Calculated properties

* C54 titanium disilicide, biaxial ε∥ = +3%, (001) plane: PET-OMat-S (machine-learned potential) volume per atom 14.9 Å^3/atom [lab value: unstrained TiSi2 (Fddd): volume = 14.14 Å³/atom (diffraction)]
* ScZnInO4 [R3m]: SevenNet-l3i5+D3(BJ) (machine-learned potential) volume per atom 12.8 Å^3/atom
* SnPtS4, sheet: TPSS VBM depth below vacuum 6.22 eV
* scandium monophosphide (ScP) [Fm-3m, #225], constrained to the ScAs lattice: r²SCAN+rVV10 DOS near EF (about ±0.2 eV) 0.097 states/eV per atom
* LuSc2N3 [Immm]: r2SCAN minimum optical phonon frequency ω_min at the Γ point (imaginary modes negative) 176.7 cm^-1
* iron platinum (FePt) [Pm-3m, #221]: SevenNet-0 (machine-learned potential) (remark: not the ground state) volume per atom 14.3 Å^3/atom [lab value: FePt (P4/mmm): volume = 13.80 Å³/atom (diffraction)]
* Hf3GeO8 [Cmmm]: PBE calculated direct band gap 1.290 eV
* sodium ferrate(V) (Na3FeO4) [Pmn2_1, #31], biaxial ε∥ = +0.8%, (001) plane: MACE-MPA-0 (machine-learned potential) elastic strain energy 0.372 meV per atom, average in-plane stress (tensile positive) 0.565 GPa
* B1 potassium bromide: GW (G0W0@PBE) calculated E_gap 6.83 eV [lab value: band gap = 7.4 eV (rock salt, mostly low-temperature values)]
* nickel disilicide (NiSi2) [I4/mmm, #139]: PBE volume per atom 12.8 Å^3/atom [lab value: NiSi2 (Fm-3m): volume = 13.17 Å³/atom (diffraction)]
* vanadium(V) sulfide (V2S5) [Cmmm, #65], pressurized to 1 GPa: PBE maximum first-shell bond length around sulfur 2.419 angstrom, ΔV/V -1.350 %
* CoAl [P213], +4.5% biaxial strain in the (111) plane, other dimensions held: PBEsol DOS near EF (about ±0.2 eV) 0.942 states/eV per atom, average in-plane stress (tensile positive) 14.56 GPa
* In2YAlN4 [Cm, #8]: PET-MAD-S 1.6 (machine-learned potential) (remark: without LO-TO splitting) highest Γ-point phonon frequency 677 cm^-1
* ZrCuP [P-62m, #189]: PBE enthalpy of formation -0.80 eV/atom
* VW2N3 [P-6m2, #187]: rSCAN enthalpy of formation -0.62 eV/atom
* InGaAsSb [Pmm2, #25]: PBEsol enthalpy of formation -0.13 eV/atom